DFT results

HISS predicts that LiLa2FeO6 (R-3) (remark: not the ground state) has a magnetic moment per atom of 0.30 μB/atom.
As measured, unstrained UIr (P21/c) has a net moment of 0.25 μB/atom. HSE06 predicts that UIr (P2_1/c) (uniaxial ε_[010] = +4.5%, ε_⊥ = 0) has a magnetic moment per atom of 1.03 μB/atom.
HSE06 gives L10-ordered FeAu a magnetic moment per atom of 1.64 μB/atom.
MN15-L gives PdNO2F6 (Cmmm) a magnetic moment per atom of 0.10 μB/atom.
mTASK gives CuRuBr6 (C2/m) a magnetic moment per atom of 0.38 μB/atom.
r²SCAN+rVV10 gives Ti2Ru (P-3m1) a magnetic moment per atom of 0.42 μB/atom.
SCAN predicts that ZnCuAl4O8 (F-43m) (at 8 GPa) has a magnetic moment per atom of 0.07 μB/atom.
PBEsol gives MnRu2Li (R-3m) (at 6 GPa) a magnetic moment per atom of 0.00 μB/atom.
WC predicts that YTiF6 (Fm-3m) ((110) in-plane biaxial strain of +0.5%) has a magnetic moment per atom of 0.12 μB/atom.
PBEsol predicts that CsMnO2 (Fd-3m) has a magnetic moment per atom of 1.00 μB/atom.
HSE06 predicts that Pd3Mn7 (C2/m) has a magnetic moment per atom of 2.91 μB/atom.
HSE06 predicts that FeWO4 (P-1) has a magnetic moment per atom of 0.67 μB/atom.
r²SCAN+SOC predicts that TiCo3 (I4/mmm) (remark: doubtful) has a magnetic moment per atom of 0.91 μB/atom.
AM05 gives Co5Ag3 (Pmm2) a magnetic moment per atom of 1.08 μB/atom.
rSCAN gives Fe2TeSe6 (P42/mnm) a magnetic moment per atom of 0.70 μB/atom.
optB88-vdW predicts that TaTi2 (Fd-3m) has a magnetic moment per atom of 0.53 μB/atom.
PBEsol+SOC predicts that Ba6Re2N6O (R-3) (remark: doubtful) has a magnetic moment per atom of 0.00 μB/atom.
optPBE-vdW predicts that FePt2Zn (Pmmm) (↑↑↓ spin order) has a magnetic moment per atom of 0.29 μB/atom.
AM05 gives Ba2PtNiO6 (R-3) (keeping the Sr2PtNiO6 lattice) a magnetic moment per atom of 0.17 μB/atom.
r²SCAN predicts that NaCdVO4 (Cmcm) has a magnetic moment per atom of 0.00 μB/atom.
PBEsol predicts that WCr2PtC (P4/mmm) has a magnetic moment per atom of 0.00 μB/atom.
PBEsol predicts that TiMnPtIn (F-43m) (keeping the TiMnPtAl lattice) has a magnetic moment per atom of 0.00 μB/atom.
PBEsol predicts that Ti3Fe3CN5 (P3m1) (keeping the Ti3Al3CN5 lattice) has a magnetic moment per atom of 0.22 μB/atom.
mBJ gives TlMnF3 (Pm-3m) a magnetic moment per atom of 0.00 μB/atom.